Calculated properties

formula & symmetry & case & method & remark & result & experiment \\
\hline
SnPb7S6Se2 & P2/m & under biaxial strain of +1.5% in the (100) plane & PBE0 & doubtful: the k-points may have missed a band edge, or a crossing of bands & computed minimum direct band gap 1.172 eV & - \\
CuPd5 & Cmmm & - & SCAN+rVV10 & - & DOS within ~0.2 eV of E_F 1.269 states/eV per atom & - \\
ZrRuN2 & C2/m & - & DFT-HSE06 & - & computed minimum direct band gap 1.684 eV & - \\
CV2 & Pbcn & - & DFT-r2SCAN & - & longest V bond length in the first coordination shell 2.038 Å & - \\
PbSnAlNaO6 & R3 & - & DFT-PBEsol & - & computed minimum direct band gap 1.041 eV & - \\
TlRhTaLi & F-43m & - & BLYP & - & K_0 123 GPa & - \\
AlB4Sb3As2 & R3m & - & DFT-HSE06 & doubtful: it includes the strain energy of another functional's geometry & ΔE_f 0.27 eV/atom & - \\
Ga5In2P6Sb & R3m & - & MS0 & doubtful: it includes the strain energy of another functional's geometry & ΔE_f -0.29 eV/atom & - \\
Mg2Y3Tl & P-3m1 & - & DFT (LDA) & - & ΔE_f -0.28 eV/atom & - \\
InCr2MoB4 & Pmmm & - & DFT-PBEsol & - & lowest q = 0 optical phonon frequency ν_opt (minus sign if imaginary) 83.25 cm^-1 & - \\
Pt2CuAl4 & R-3m & - & SevenNet-0 (machine-learned potential) & - & ΔE_f -0.81 eV/atom & - \\
FeBaSeO6 & P312 & - & DFT-HSE06 & - & atomic volume 13.4 A^3/atom & - \\
Cu3BaO4 & Cmmm & - & PET-OMat-S (machine-learned potential) & - & atomic volume 15.5 A^3/atom & volume 14.80 Å³/atom (diffraction) \\
LiB3S5 & P1 & - & r²SCAN-L & - & electron effective mass 1.30 m₀ & - \\
1T-palladium diselenide & - & +2% axial strain in the [1-100] direction & DFT-r2SCAN & - & mean lateral strain ε_lat -0.811 % & - \\
C4Br6 & C2/m & - & DFT (LDA) & doubtful & electron effective mass 1.30 m₀ & - \\
Pt3Ta & Pm-3m & - & DFT-HSE06 & - & DOS within ~0.2 eV of E_F 0.904 states/eV per atom; Fermi velocity averaged over the Fermi surface 3.512 10⁵ m/s & - \\
Sr2Ti2Sb2OF2 & I4/mmm & - & r²SCAN+SOC & - & DOS within ~0.2 eV of E_F 0.405 states/eV per atom & - \\
C23H12F3NO6Te4 & P-1 & - & DSH & - & computed minimum direct band gap 2.220 eV & - \\
AlGa2 & I4/mmm & - & DFT-HSE06 & - & ΔE_f 0.07 eV/atom & - \\
CoSb3Se3S5 & Cm & - & DFT (LDA) & - & computed band-gap energy 0.00 eV & - \\
zircon-type LuVO4 & I41/amd & -3% biaxial strain in the (001) plane & DFT-HSE06 & - & electron effective mass 1.07 m₀ & - \\
Ti3Ta2Si4 & P21/c & - & MS-PBEl & doubtful: it includes the strain energy of another functional's geometry & ΔE_f -0.67 eV/atom & - \\
TaAuS3 & Cmcm & at a pressure of 8 GPa & SevenNet-l3i5 (machine-learned potential) & - & atomic volume 17.5 A^3/atom & - \\
Zn3Cd3SeTe5 & P2/m & - & PET-OMAD-S (machine-learned potential) & - & K_0 56 GPa & - \\
AlCu3Co & I4mm & - & EAM (force field) & - & atomic volume 12.8 A^3/atom & - \\
Ga4P3Sb & I-42m & - & PET-OMat-S (machine-learned potential) & - & atomic volume 22.9 A^3/atom & - \\
BeHgGe2As4 & Ama2 & - & PET-OMAD-S (machine-learned potential) & - & polycrystalline shear wave velocity 2.363 km/s; Debye temperature (elastic) 278.8 K & - \\
Zr3S3Se2Te & P3m1 & cell parameters taken from Ti3S3Se2Te & optPBE-vdW & - & DOS within ~0.2 eV of E_F 0.602 states/eV per atom & - \\
Ru2Zr2La & I4/mmm & - & DFT-PBEsol & doubtful & DOS within ~0.2 eV of E_F 0.939 states/eV per atom & - \\
Al4PBiSb2 & I-42m & - & MACE-MPA-0 (machine-learned potential) & - & atomic volume 28.0 A^3/atom & - \\
Pt2Ni3Fe4 & Imm2 & - & DFT-PBEsol & - & magnetic moment 1.51 μ_B/atom & - \\